formula & symmetry & functional & volume per atom [Å³ per atom] & experiment \\
\hline
ordered NaCl0.2Br0.8 & I4/mmm & PBE & 26.7 & - \\
In3GaPSb3 & Cm & MACE-MPA-0 (machine-learned potential) & 32.0 & - \\
ordered ZnSe0.5S0.5 & P-4m2 & PBEsol & 21.3 & - \\
Si5GeN8 & I-4 & PBEsol & 9.9 & - \\
C & Fd-3m & LDA & 5.5 & volume 5.67 Å³/atom (293 K, diffraction) \\
InB5As6 & Pm & PET-OMat-S (machine-learned potential) & 16.2 & - \\
hexagonal close-packed Lu & - & PBE & 29.1 & volume 29.50 Å³/atom (diffraction) \\
S & Cmmm & PBE+D3(BJ) & 16.4 & S (Fddd): volume 25.32 Å³/atom (diffraction) \\
W2MoSi6 & C2/m & PBEsol & 13.3 & - \\
Rb2AgBiBr6 & P4/mmm & PBEsol & 35.6 & - \\
B2PN & Cm & SevenNet-0+D3(BJ) (machine-learned potential) & 8.2 & - \\
Hg4TeSe3 & P-43m & SevenNet-l3i5 (machine-learned potential) & 32.4 & - \\
ordered Sc0.5In0.5N & P4/mmm & LDA & 11.7 & - \\
Li2Sn5 & P4/mbm & PET-OMAD-S (machine-learned potential) & 22.9 & volume 23.56 Å³/atom (diffraction) \\
ordered Hf0.5Zr0.5O2 & P2_1/m & PBE & 11.4 & - \\
LaRhSi3 & I4mm & MACE-MPA-0 (machine-learned potential) & 18.3 & - \\
InGaZnO4 & Imma & r2SCAN+D4 & 11.4 & - \\
Ru2ZnGe & P4/mmm & PET-OMat-S (machine-learned potential) & 13.9 & - \\
Nb2S5 & Pmmn & LDA & 24.4 & - \\
orthorhombic LaInO3 & Pnma & SevenNet-0 (machine-learned potential) & 14.5 & volume 13.97 Å³/atom (295 K, diffraction) \\
LiDyS2 & R-3m & PBE & 20.4 & - \\
ordered Hf2.5Zr0.5N2 & Pm & r2SCAN & 13.9 & - \\
Ta5NbO15 & P1 & r2SCAN & 12.8 & - \\
FeNiC2O6 & R-3 & PBEsol & 9.1 & - \\
Zn2TeS & P-4m2 & PBE & 24.6 & - \\
rhombohedral LaAlO3 & R-3c & r2SCAN+D4 & 10.8 & volume 11.05 Å³/atom (diffraction) \\
NdMn6Si6 & P6/mmm & MACE-MPA-0 (machine-learned potential) & 13.6 & - \\
ordered Si0.25Ge0.75 & P3m1 & PBE & 23.0 & - \\
La2Mg5Cd3 & C222 & PBEsol & 25.4 & - \\
Al2GaBAs4 & P-42m & PBE & 21.0 & - \\
AuIn2 & Fm-3m & PET-OMat-S (machine-learned potential) & 24.5 & volume 22.91 Å³/atom (diffraction) \\
SrCu2Sb2 & P4/nmm & r2SCAN & 22.4 & - \\